Simulation summary

crystal; system; experimental value; theory; cell volume per atom [Å^3/atom]
γ′-TiCo3; -1% (110) biaxial strain; unstrained TiCo3 (Pm-3m): volume = 11.80 Å³/atom (diffraction); MEAM (force field); 11.6